V2Ba3O8 (R-3m), under biaxial strain of +2% in the (0001) plane by DFT-HSE06 => theoretical direct band gap 5.566 eV, E_strain 4.248 meV atom⁻¹, average in-plane stress (tensile positive) 2.271 GPa; vs observed: unstrained V2Ba3O8 (R-3m): band gap 3.8 eV (powder, diffuse reflectance)
ordered Cd0.5Zn0.5S0.25Te0.75 (R3m) by DSH => theoretical direct band gap 1.307 eV
CsHgCoH6 (P312), at 3 GPa by DFT-HSE06 => theoretical direct band gap 3.858 eV, hole effective mass m_h* harmonically averaged over directions 0.579 m0
stannite-type SnHgCu2S4, at 6 GPa by DFT-HSE06 => theoretical direct band gap 0.879 eV, median of the optical transition energies 5.084 eV; vs observed: SnHgCu2S4 (I-42m) at ambient pressure: band gap 0.9 eV (powder, diffuse reflectance)
Hg4Mg3Se7 (R3m), R3m chemical order, 29% hetero-pairs by DFT-r2SCAN => theoretical direct band gap 0.208 eV
Ac2SeTeBr2 (P-3m1) by DFT-HSE06 => theoretical direct band gap 1.287 eV
InGeS3 (C2/m), at 0.5 GPa by HSE06+D3(BJ) => theoretical direct band gap 1.774 eV
ordered Sr0.5Ca0.5PbS2 (Imma) by DFT (LDA) => theoretical direct band gap 1.963 eV
TeF6 (Im-3m), at 6 GPa by GW (G₀W₀@PBE) => theoretical direct band gap 9.749 eV
Ba4AsTe2Br (I4/mmm), at the lattice parameters of Ba4SbTe2Br by PBEsol0 => theoretical direct band gap 2.209 eV
Ca10SeSTe8 (C222) by DFT-HSE06 => theoretical direct band gap 3.234 eV
Al4In2PSb5 (Cm), under biaxial strain of -1.2% in the (001) plane by DFT-HSE06 => theoretical direct band gap 1.060 eV, E_strain 2.934 meV atom⁻¹, average in-plane stress (tensile positive) -1.519 GPa
rhombohedral Al4C3 (R-3m), strained +3.38% in shear between [0001] and [11-20] by DFT-HSE06 => theoretical direct band gap 2.883 eV, hole effective mass m_h* harmonically averaged over directions 0.700 m0, E_strain 4.736 meV atom⁻¹, shear stress component 3.930 GPa
MgCd2ZnTe4 (R3m) by DFT-r2SCAN => theoretical direct band gap 1.341 eV
C7H10Se5 (P1) by GW (G₀W₀@r2SCAN) => theoretical direct band gap 3.418 eV
Hf2S2SeTe (Pm) by r2SCAN+rVV10 => theoretical direct band gap 0.381 eV